Calculated properties

When MnWO4 (space group I41md, no. 109) is calculated with r2SCAN+U, the bulk modulus is 121 GPa. When MnWO4 (P2/c) is measured, the bulk modulus is 131 GPa (single crystal, high-pressure single-crystal diffraction of Macavei and Schulz).

We ran r2SCAN+rVV10 on Y4TiF16 (space group P-1) and found that its bulk modulus is 42 GPa.

When Cr2O3 (space group R-3c) is calculated with r2SCAN+U, the bulk modulus is 233 GPa. When Cr2O3 (R-3c) is measured, the bulk modulus is 238 GPa (eskolaite (corundum), 298 K, isothermal, K' fixed at 4).

We ran DFT (r2SCAN) on CsW4O12 (space group Im-3m, no. 229) and found that its bulk modulus is 240 GPa.